* La$_2$AgCuSi$_2$ [P$\bar{6}$m2]: PET-OMat-S (machine-learned potential) shear modulus (Hill average) 38.39 GPa, Young's modulus (Hill average) 98.43 GPa, elastic constant C11 141.6 GPa, elastic constant C12 50.52 GPa, elastic constant C13 54.16 GPa, elastic constant C33 90.46 GPa
* PdPtBr$_6$ [R$\bar{3}$]: r2SCAN volume 25.7 Å³/atom
* wurtzite AlN [P63mc], +2% uniaxial strain along [0001]: LDA (VWN) calculated band gap 4.27 eV; vs experiment: unstrained AlN (adamantine, P63mc): band gap 6.2 eV (300 K)
* LiMgTeI [R3m]: PET-OMat-S+D3(BJ) (machine-learned potential) (remark: without LO-TO splitting) top optical phonon 340 cm-1
* LaFeSi3 [I4mm]: PBEsol energy of formation -0.68 eV/atom
* SrAg2S2 [I4/mmm]: r2SCAN volume 21.4 Å³/atom
* AgRu7 [P4/mmm]: GFN1-xTB (tight binding) bulk modulus 174 GPa
* AgGaSe$_2$O$_8$ [C2/m]: MACE-MPA-0 (machine-learned potential) volume 15.1 Å³/atom
* Ag$_2$AlGaS$_2$Te$_2$ [P1]: BEEF-vdW mean electron mass 0.13 m_e
* PdSnF6 [R-3], -0.75% biaxial strain in the (0001) plane: mBEEF density of states within about 0.2 eV of the Fermi level 0.817 states/eV per atom, energy relative to the unstrained cell 0.442 meV/atom, mean in-plane stress, positive in tension -0.098 GPa
* CuSe$_2$ (copper diselenide) [Pnnm]: PBEsol+DMFT calculated band gap 0.00 eV; vs experiment: CuSe2 (Pa-3): band gap 0 eV (a metal, no gap)
* Pb3CdSnS5 [R3m], +1% uniaxial strain along [0001]: HSE06 mean transverse strain -0.325 %
* Ni$_3$Ge [I4/mmm]: HSE06 density of states within about 0.2 eV of the Fermi level 0.352 states/eV per atom, mean Fermi velocity 6.755 10⁵ m/s
* Pt$_5$Au [P4/mmm]: PET-OMat-S (machine-learned potential) volume 16.0 Å³/atom
* In$_2$Sb$_2$Te$_3$SSe$_2$ [Pm]: rVV10 highest zone-centre vibration of the computed cell 252.3 cm⁻¹
* Be$_2$C$_3$ [Pnnm], uniaxially strained by +2.4% along [010]: PET-OMAD-S (machine-learned potential) volume 8.1 Å³/atom